{"formula": "Si12O23", "sg": "P21, no. 4", "xc": "r²SCAN", "electron DOS mass [m_0]": 0.93, "lightest principal electron mass [m_0]": 0.34, "CB to CB+1 separation ΔE at the CBM k-point [eV]": 0.13, "hole density-of-states effective mass [m_0]": 1.15, "mh* along the lightest direction [m_0]": 0.38, "VB1–VB2 splitting at the VBM [eV]": 1.18}
{"formula": "Cs3Ag2Ge2Cl9", "sg": "Cm", "xc": "r²SCAN", "electron DOS mass [m_0]": 0.52, "lightest principal electron mass [m_0]": 0.39, "largest principal value of the conduction-band effective mass tensor [m_0]": 1.24, "CB to CB+1 separation ΔE at the CBM k-point [eV]": 0.91, "hole density-of-states effective mass [m_0]": 0.69, "mh* along the lightest direction [m_0]": 0.25}
{"formula": "LiAl7Si2N10", "sg": "Pca21", "xc": "r²SCAN", "electron DOS mass [m_0]": 0.52, "lightest principal electron mass [m_0]": 0.34, "largest principal value of the conduction-band effective mass tensor [m_0]": 10.24, "CB to CB+1 separation ΔE at the CBM k-point [eV]": 0.40, "hole density-of-states effective mass [m_0]": 3.37, "mh* along the lightest direction [m_0]": 1.07}
{"formula": "YP8I3", "sg": "P-1, no. 2", "xc": "r2SCAN+rVV10", "electron DOS mass [m_0]": 0.55, "lightest principal electron mass [m_0]": 0.08, "largest principal value of the conduction-band effective mass tensor [m_0]": 14.4, "CB to CB+1 separation ΔE at the CBM k-point [eV]": 0.62, "hole density-of-states effective mass [m_0]": 0.78, "mh* along the lightest direction [m_0]": 0.08}
{"formula": "Ca2AsI", "sg": "R-3m, no. 166", "xc": "r²SCAN", "electron DOS mass [m_0]": 1.12, "lightest principal electron mass [m_0]": 0.44, "largest principal value of the conduction-band effective mass tensor [m_0]": 0.48, "CB to CB+1 separation ΔE at the CBM k-point [eV]": 1.44, "hole density-of-states effective mass [m_0]": 2.48, "mh* along the lightest direction [m_0]": 1.45}
{"formula": "AlSbO4", "sg": "I41md, no. 109", "xc": "r²SCAN", "electron DOS mass [m_0]": 0.33, "lightest principal electron mass [m_0]": 0.30, "largest principal value of the conduction-band effective mass tensor [m_0]": 0.36, "CB to CB+1 separation ΔE at the CBM k-point [eV]": 2.41, "hole density-of-states effective mass [m_0]": 1.45, "mh* along the lightest direction [m_0]": 1.33}
{"formula": "BaSr2SiO", "sg": "Imma, no. 74", "xc": "r²SCAN", "electron DOS mass [m_0]": 1.22, "lightest principal electron mass [m_0]": 0.48, "largest principal value of the conduction-band effective mass tensor [m_0]": 0.65, "CB to CB+1 separation ΔE at the CBM k-point [eV]": 0.00, "hole density-of-states effective mass [m_0]": 0.55, "mh* along the lightest direction [m_0]": 0.18}
{"formula": "orthorhombic SnSe", "sg": "Pnma, no. 62", "xc": "r²SCAN", "electron DOS mass [m_0]": 0.74, "lightest principal electron mass [m_0]": 0.09, "largest principal value of the conduction-band effective mass tensor [m_0]": 0.46, "CB to CB+1 separation ΔE at the CBM k-point [eV]": 2.53, "hole density-of-states effective mass [m_0]": 0.60, "mh* along the lightest direction [m_0]": 0.17, "expt.": "hole mass = 0.35 m_e (photoemission)"}